First-principles data

Calculations on baddeleyite (zirconium dioxide) with PBE (remark: doubtful: it includes the strain energy of another functional's geometry) yield a formation energy from the elements of -3.4 eV/atom. When it is measured, the formation enthalpy is -1100.6 kJ/mol (baddeleyite, 298 K). Calculations on platinum silicide (PtSi) (#225) with r²SCAN yield a cell volume per atom of 16 Å^3/atom. In the lab, PtSi (Pnma) shows a volume of 14.79 Å³/atom (diffraction).